| compound | symmetry | system | functional | remark | average volume per atom [A^3/atom] | lab value |
|---|---|---|---|---|---|---|
| rhombohedral Al-W compound Al2W5 | R-3m | - | DFT-PBEsol | - | 15.4 | - |
| orthorhombic ordered Sn0.25Ge0.75Se0.75Te0.25 | Amm2 | (100)-plane biaxial strain: +2% | DFT-PBEsol | - | 24.7 | - |
| rhombohedral BAl6N6Sb | R3m | - | MACE-MPA-0 (machine-learned potential) | - | 11.7 | - |
| trigonal TaMo2Si2C5 | P3m1 | - | SevenNet-l3i5 (machine-learned potential) | - | 12.1 | - |
| monoclinic Nb2TaSiGe5 | C2 | (001)-plane biaxial strain: +2.4% | DFT-r2SCAN | - | 16.5 | - |
| tetragonal CHN | I4mm | - | PET-MAD-S 1.6+D3(BJ) (machine-learned potential) | - | 13.5 | - |
| trigonal In3BN2P2 | P3m1 | (0001)-plane biaxial strain: -3.6% | MS1 | - | 16.3 | - |
| rhombohedral BaSc2FeO6 (barium scandium iron oxide) | R-3 | - | DFT-PBEsol | - | 13.0 | - |
| hexagonal ordered Hf3Al0.5Ga0.5 | P-6m2 | - | SevenNet-0 (machine-learned potential) | - | 20.3 | - |
| monoclinic InB3NP3 | Pm | - | BEEF-vdW | - | 13.7 | - |
| orthorhombic ordered Mg0.5Hg0.5Te | Pmn2_1 | -1.5% uniaxial strain parallel to [010] | DFT-HSE06 | - | 34.3 | - |
| orthorhombic ordered CdSe0.25S0.25Te0.5 | Aem2 | - | optPBE-vdW | - | 32.2 | - |
| A15 V3Pt | - | (001)-plane biaxial strain: +2% | DFT-PBEsol | - | 13.8 | unstrained V3Pt (Pm-3n): volume = 13.89 Å³/atom (diffraction) |
| cubic NiSi2 (nickel silicide) | Fm-3m | - | rSCAN | - | 13.1 | volume = 13.17 Å³/atom (diffraction) |
| cubic Ti-Mo-Cu compound Ti2MoCu | Fm-3m | - | PET-OMat-S (machine-learned potential) | - | 15.1 | - |
| Sn2PtS3Se3 | P3m1 | at 4.5 GPa | HSE06+D3 | - | 20.6 | - |
| monoclinic NbMoCr2C2 (niobium molybdenum chromium carbide) | Pm | - | HSE03 | - | 11.3 | - |
| rhombohedral LuYAsSb | R3m | - | DFT-HSE06 | - | 26.3 | - |
| Hf2Cr2AlC3 | P63/mmc | - | MACE-MPA-0 (machine-learned potential) | - | 11.9 | - |
| NbW7 | P4/mmm | - | DFT-r2SCAN | - | 16.1 | - |
| triclinic CuSiF6 | P-1 | - | DFT-r2SCAN | - | 10.8 | - |
| monoclinic ordered PbHgSe0.5Te1.5 | Cm | - | DFT-PBEsol | doubtful: it relaxed to a cell whose proportions differ from the given one's by over 8% | 33.0 | - |
| orthorhombic Mo-Pt compound MoPt2 | Immm | (010)-plane biaxial strain: +1% | MS-PBEl | - | 15.0 | unstrained MoPt2 (Immm): volume = 14.77 Å³/atom (diffraction) |
| tetragonal Rh-Co compound Rh2Co3 | I4/mmm | under 6 GPa pressure | DFT-PBEsol | - | 11.5 | - |
| zincblende BeSe | - | (111)-plane biaxial strain: -1% | DFT-HSE06 | - | 16.7 | - |
| Ca2MgPt4Ge3 | P-4m2 | -2% biaxial strain in the (110) plane | DFT-PBEsol | - | 18.6 | - |
| rhombohedral Rh-Ni-Cu-Al compound RhNi3Cu3Al | R3m | - | DFT-HSE06 | - | 11.8 | - |
| monoclinic Y2SSe2 | C2/m | - | DFT-PBEsol | - | 26.7 | - |
| Sc2Ti2BiSb | Cmmm | - | SG4 | - | 20.9 | - |
| CS2 | P42/mnm | - | rVV10 | - | 25.8 | - |
| monoclinic TiPtTe4 (titanium platinum telluride) | P2/m | under 2 GPa pressure | rev-vdW-DF2 | - | 25.5 | - |
| monoclinic BiAs7Se12 | Pm | - | r2SCAN+D3(BJ) | - | 25.4 | - |